Formula, Space group, System, lab value, Method, Remark, Largest atomic spin magnetic moment [μB]
BiFeO3, "R-3, #148", -, "BiFeO3 (rhombohedrally distorted perovskite, R3c): ordered moment 4.11 μB (single crystal, for Fe)", r²SCAN, -, 4.068
Li2TlMnBr6, P-1, "(100) surface, 5.2 Å film", -, HSE06, -, 4.054
blossite (Cu2V2O7), -, "(0 1 0)-oriented surface, 10.2 Å thick film", -, PBEsol, not the ground state, 0.543
NiS6F2, "C2/m, #12", "atomically thin sheet, 1L", -, TASK, not the ground state, 1.665
In2MnHf2S6, "C2/m, #12", -, -, mBEEF, -, 4.418
Ti3MnO8, "Cm, #8", -, -, LDA, -, 2.776
RbCr5S8, C2/m, -, -, HSE06, -, 3.044
Mg2Sc2MnS6, -, "(110) slab, slab thickness of about 10 Å, indexed in the ordered cell, S atoms nearest the surface replaced with O", -, PBEsol, doubtful: the result may have an error that comes from the set-up or the analysis, 3.998
CrWN2, "Cm, #8", -, -, HSE12s, -, 3.105
Mg4VO5, I4/m, "(001) surface, 8.5 Å film", -, PBEsol, not the ground state, 2.261
Rb2OsCl4Br2, I4/mmm, "(101) surface, 11.6 Å film", -, r²SCAN, -, 1.573
ZnMn2SnO6, "R3, #146", -, -, LDA, -, 4.411
Rb2RuCl4Br2, I4/mmm, "(100) surface, 10.7 Å film", -, HSE06, -, 1.569
ThNp3O4Se4, "I4mm, #107", -, -, HSE06, -, 3.161
AgCuF6, "R-3, #148", -, -, r²SCAN, -, 1.069
HfV2MoO10, Pmn21, "Ti substituting for V (site 2 of 2), 1 in 4", -, PBEsol+U, -, 0.161
BaRuO4, P21/c, -, -, HLE16, -, 1.048
Cs4RhO4, I4/m, -, -, sX-LDA, not the ground state, 1.825
CuTa2O6 (1 0 0), "P-1, #2", 10.9 Å thick film, -, PBEsol, not the ground state, 0.616
Ba2CrO3F (1 0 0), "P4/nmm, #129", 3.9 Å thick film, -, HSE06, -, 2.451
MoIn2SbO8, "Cmmm, #65", -, -, PBEsol, not the ground state, 0.520
PuOI, "P4/nmm, #129", -, -, PBEsol, -, 4.270
KErS2, "R-3m, #166", -, -, HSE06, -, 2.995
NiTeO2, R-3m, -, -, HSE06, -, 1.721
CuRhF6, "R-3, #148", -, -, PBEsol, -, 0.746
La2CoNiO6 (11-20), "R-3, #148", 10.9 Å thick film, -, r²SCAN, -, 2.278
BaSr2FeO5, -, "(010) slab, slab thickness of about 12 Å, indexed in the ordered cell, O atoms nearest the surface replaced with S", -, HSE12, -, 4.096
Cs2IrOCl5, Cmcm, -, -, LDA, -, 0.942
Mn2GeI6, P-31m, -, -, LDA (VWN), not the ground state, 4.426
Ba8AgAs5, "I-4, #82", "Ge_As defect (site 1 of 2), 20% Ge substitution", -, PBEsol, "doubtful: differences from other cells or methods may come from unequal k-meshes, smearings or other settings", 0.454
TiMoCN, "P63mc, #186", -, -, HISS, -, 0.558
Pd9NiSn2, "P4/mmm, #123", "Pb_Sn defect, substitution level 1/4", -, HSE06, doubtful, 1.492